Benchmark for rucklidgeite (PbBi2Te4) (R-3m)

Formation energy. Experiment gives -168.5 kJ/mol, or -0.2495 eV/atom (formation enthalpy, 298 K) and -150 kJ/mol, or -0.222 eV/atom (formation enthalpy). Calculations give -0.266 eV/atom with vdW-DF-cx, -0.334 eV/atom with r2SCAN+rVV10, -0.276 eV/atom with rev-vdW-DF2, -0.289 eV/atom with PBE, -0.277 eV/atom with rVV10, -0.281 eV/atom with optB86b-vdW, -0.278 eV/atom with vdW-DF3-opt2, -0.214 eV/atom with SCAN+rVV10 and -0.26 eV/atom with LDA.

Bulk modulus. Measurements give 41.5 GPa (powder, synchrotron X-ray diffraction in a diamond anvil cell). Calculations give 33 GPa with r2SCAN+rVV10.

Lattice constant c. Experiment gives 41.77 Å (trigonal), 41.775 Å (powder X-ray diffraction), 41.733 Å (powder X-ray diffraction) and 41.636 Å (X-ray diffraction). Calculations give 42.75 Å with r2SCAN+rVV10, 42.14 Å with rev-vdW-DF2 and 42.54 Å with rVV10.

Lattice constant a. Measurements give 4.441 Å (trigonal) and 4.439 Å (trigonal). Calculations give 4.535 Å with rVV10, 4.442 Å with r2SCAN+rVV10 and 4.471 Å with rev-vdW-DF2.

Density. In the lab it is 7.93 g/cm³ (trigonal, X-ray density). Calculations give 7.78 g/cm³ with r2SCAN+rVV10, 7.99 g/cm³ with vdW-DF-cx, 7.85 g/cm³ with optB86b-vdW, 7.49 g/cm³ with PBE, 7.768 g/cm³ with rev-vdW-DF2 and 7.83 g/cm³ with vdW-DF3-opt2.

Band gap. In the lab it is 0.23 eV (an indirect gap, at 17 K, by angle-resolved photoemission, on a single crystal). Calculations give 0.39 eV with LDA, 0.70 eV with r2SCAN, 0.78 eV with sX-LDA, 0.78 eV with r2SCAN+rVV10, 0.39 eV with vdW-DF3-opt2, 0.44 eV with PBE, 0.79 eV with evGW0, 0.44 eV with rev-vdW-DF2, 0.99 eV with DD-r2SCANH, 0.47 eV with SCAN+rVV10, 0.62 eV with MS-B86bl, 0.93 eV with HSE06, 0.40 eV with LDA (VWN) and 0.07 eV with HSE06 with spin-orbit coupling.